Calculated properties

PW91 gives a free-standing 2D crystal of V2SnPtS4Se4 a work function φ of 5.68 eV.
In experiments on CaB6 (Pm-3m), the work function is 2.95 eV (polycrystal, thermionic emission). r2SCAN gives the (110) surface of CaB6 [Pm-3m] (14.7 Å film) a work function φ of 5.16 eV.